Calculated properties

| Compound | Space group | System | Functional | Remark | Result | experiment |
|---|---|---|---|---|---|---|
| AgCuZnGeTe4 | I-4 | electrons | r2SCAN with spin–orbit coupling | The undoped crystal's own electrons and holes change the coefficient by 10 μV/K or more up to 10²⁰ per cm³ at 300 K, up to 10²⁰ at 600 K and up to 10²⁰ at 900 K, and the second set's often at heavier doping and lower temperature too. Those values hang on the overlap, and on giving electrons and holes the same relaxation time. r2SCAN can close a real gap. HSE06 gives these bands a gap of 0.19 eV | thermoelectric power at 900 K and a carrier density of 1e+18 cm⁻³ -9 μV/K; thermoelectric power at 900 K and a carrier density of 1e+19 cm⁻³ -12 μV/K; thermoelectric power at 900 K and a carrier density of 1e+20 cm⁻³ -42 μV/K; thermoelectric power at 900 K and a carrier density of 1e+21 cm⁻³ -71 μV/K | - |
| LiAuF6 | R-3 | holes | HSE06 with spin–orbit coupling | The holes are so heavy that they may hop rather than move in bands, which the calculation assumes | maximum PF/τ at 300 K 15 ×10¹⁰ W/(m K² s); maximum PF/τ at 600 K 13 ×10¹⁰ W/(m K² s); maximum PF/τ at 900 K 11 ×10¹⁰ W/(m K² s) | - |
| NaI·2H$_2$O | P-1 | - | r2SCAN+rVV10 | - | V/N 15 A^3/atom | volume = 15.19 Å³/atom (100 K, diffraction) |
| Ag2In2Se3S | C2 | holes | r2SCAN with spin–orbit coupling | The undoped crystal's own electrons and holes change the coefficient by 10 μV/K or more up to 10¹⁸ per cm³ at 600 K and up to 10¹⁹ at 900 K, and the second set's often at heavier doping and lower temperature too. Those values, of which some even have their sign reversed, hang on the gap, and on giving electrons and holes the same relaxation time. r2SCAN usually makes a gap too narrow. HSE06 gives these bands a gap of 1.15 eV | maximum PF/τ at 300 K 8.3 ×10¹⁰ W/(m K² s); maximum PF/τ at 600 K 26 ×10¹⁰ W/(m K² s); maximum PF/τ at 900 K 41 ×10¹⁰ W/(m K² s) | - |
| copper magnesium oxide Cu$_2$Mg$_7$O$_9$ | P-1 | - | r2SCAN and HSE06 | - | static dielectric constant ε$_0$ 12 | - |
| RbPt(SO$_4$)$_2$ | P-1 | - | DFT-r2SCAN | - | ω$_{max}$ 1326 cm^-1; highest Γ-point LO phonon wavenumber 1326 cm^-1 | - |
| BaH$_2$TeO$_2$F$_4$ | Pmn2$_1$ | electrons | r2SCAN with spin–orbit coupling | The electrons are so heavy that they may hop rather than move in bands, which the calculation assumes | thermoelectric power at 900 K and a carrier density of 1e+18 cm⁻³ -818 μV/K; thermoelectric power at 900 K and a carrier density of 1e+19 cm⁻³ -620 μV/K; thermoelectric power at 900 K and a carrier density of 1e+20 cm⁻³ -421 μV/K; thermoelectric power at 900 K and a carrier density of 1e+21 cm⁻³ -219 μV/K | - |
| SrVO$_3$Cl | Pnma | at 300 K | DFT-r2SCAN | - | κ$_L$ along a 1.4 W/m-K; b-axis lattice thermal conductivity 4.2 W/m-K; c-axis phonon thermal conductivity k$_{ph}$ 1.5 W/m-K | - |